Computed values

| Formula | Space group | Case | experiment | Method | Remark | Result |
|---|---|---|---|---|---|---|
| ThCr2Si2-type BaCo₂As₂ | I4/mmm | (101) facet, 7.6 Å thick | - | GGA-PBE | - | surface energy 0.76 J/m2 |
| B2 ruthenium aluminide | - | (110) facet, 8.4 Å thick | bulk RuAl (Pm-3m): band gap = 0 eV (metallic, no gap) | AM05 | - | calculated band gap 0.00 eV |
| cobalt nickel silicide CoNiSi₂ | Pmn2₁ | - | - | PET-OMAD-S (machine-learned potential) | - | volume 11.6 Å³/atom |
| calcium indium arsenide CaInAs | R3m | - | - | HSE | - | calculated band gap 0.00 eV |
| Ga₃P₂As | P3m1 | (112̄0) facet, 3.9 Å thick | - | r²SCAN | doubtful: it includes the strain energy of another functional's geometry | surface energy 0.65 J/m2 |
| magnesium cobalt oxide MgCo₃O₄ | P2/m | - | - | GGA-PBEsol | - | density of states within about 0.4 eV of the Fermi level 0.722 states/eV per atom; largest spin moment on one atom 2.353 μB |
| GaAl3O6 | R3 | Sn substituting for Ga, 1 in 4 | - | DFT-LDA | - | lattice constant a 4.840 Å; lattice constant c 13.04 Å; mean distance from the doped site to its 6 nearest neighbours 2.167 Å; change in volume per atom 2.675 % |
| TaNbO5 | Pmn21 | (100) surface, 7.7 Å film | - | GGA-PBEsol | - | ionization energy 6.54 eV |
| indium gallium phosphide In₄GaP₅ | Cm | neutral phosphorus monovacancy (VP) (site 1 of 5), 30 atoms per supercell, pure elements as reference | - | PET-OMat-S+D3(BJ) (machine-learned potential) | - | formation energy 2.04 eV |
| SrWO4 | C2/c | neutral W vacancy, 24-atom cell, from the pure elements | - | GGA-PBEsol | doubtful: it relaxed to a cell whose proportions differ from the given one's by over 8% | formation energy 17.22 eV |
| indium gallium antimonide In₄GaSb₅ | R3m | (112̄0) facet, 7.0 Å thick | - | GGA-PBE | - | surface energy 0.37 J/m2 |
| hafnium titanium selenide HfTiSe₄ | C2/m | free-standing 2D crystal, layer number N = 1 | - | PBE+D3(BJ) | - | work function 5.21 eV |
| HfZrZn intermetallic | - | (110)-oriented film, approx. thickness 9 Å, Cd instead of the outermost Zn | - | DFT-LDA | - | work function 4.46 eV |
| YNaOS | P3m1 | - | - | GGA-PBE | doubtful: it includes the strain energy of another functional's geometry | formation energy -1.96 eV/atom |
| Sn₂Ge₃Si₃ | P3m1 | substitutional bismuth impurity at the tin site (BiSn) (next to 1 Ge and 3 Si), site fraction 1/8 | - | SCAN | - | calculated gap between filled and empty levels 0.000 eV |
| hexagonal antiperovskite BiBa₃N | - | - | - | AM05 | - | volume 33.6 Å³/atom |
| In₃Ga₃AsP₅ | Cm | - | - | PBE+D3(BJ) | doubtful: it includes the strain energy of another functional's geometry | formation energy -0.26 eV/atom |
| FeBC | P6₃mc | (101̄0) facet, 7.1 Å thick | - | GGA-PBEsol | doubtful: the cells may differ in a second way, such as a distortion that only some of them made, so their differences needn't come from the stated change | net magnetic moment 0.82 μB/atom |
| SnCSi10 | Cm | - | - | PET-MAD-S 1.6 (machine-learned potential) | - | formation energy 0.21 eV/atom |
| SiGeO4 | Cmmm | - | - | PBEsol+D3 | - | calculated widest gap near the Fermi level 2.653 eV; calculated gap between filled and empty levels 2.653 eV |
| VCo₃ intermetallic | I4/mmm | - | - | DFT-LDA | doubtful: it includes the strain energy of another functional's geometry | formation energy -0.20 eV/atom |
| cadmium gallium oxide Cd₃Ga₂O₆ | Cm | - | - | GGA-PBEsol | - | lattice constant a 5.769 Å; lattice constant b 3.331 Å; lattice constant c 15.27 Å |
| iron nickel boride FeNiB₂ | Pmn2₁ | - | - | GGA-PBE | - | formation energy -0.33 eV/atom |
| gallium aluminum phosphide Ga₂AlP₃ | P3m1 | (112̄0) facet, 3.9 Å thick | - | GGA-PBE | - | surface energy 0.62 J/m2 |
| MoSiC2 | P63mc | (11-20) surface, 4.7 Å film | - | GGA-PBE | - | surface energy 1.86 J/m2 |
| rock-salt strontium selenide | - | - | electronic permittivity = 4.9 (rock-salt), refractive index = 2.22 (at 589 nm) | GGA-PBE | - | mean electronic relative permittivity 5.186; long-wavelength refractive index (mean over directions) 2.277; birefringence (extraordinary less ordinary index) 0.000 |
| TiAl₂ intermetallic | - | (010)-oriented film, approx. thickness 12 Å, Si instead of the outermost Al | - | DFT-LDA | - | density of states within about 0.2 eV of the Fermi level 0.549 states/eV per atom |
| Sn₂GeSiO₈ | Cmm2 | - | - | GGA-PBEsol | - | calculated widest gap near the Fermi level 1.460 eV; calculated gap between filled and empty levels 1.460 eV |
| tetra-auricupride (AuCu) | - | (110) facet, 12.0 Å thick | - | GGA-PBE | doubtful: it includes the strain energy of another functional's geometry | surface energy 1.31 J/m2 |
| α-cesium chloride | - | (110) facet, 11.5 Å thick | CsCl (Pm-3m): ionisation energy = 7.71 eV (photoelectric threshold) | WC | - | ionization energy 5.41 eV |
| barium zirconium titanium oxide Ba₂ZrTiO₆ | Pmm2 | neutral oxygen self-interstitial (Oᵢ), 40 atoms per supercell, pure elements as reference | - | r²SCAN | - | formation energy 1.23 eV |
| Ru₃Rh₄ intermetallic | C2/m | - | - | GGA-PBE | - | lattice constant a 8.952 Å; lattice constant b 2.699 Å; lattice constant c 8.120 Å; density 12.16 g/cm³; mean distance to the nearest neighbour 2.668 Å; β of the conventional cell 95.77 ° |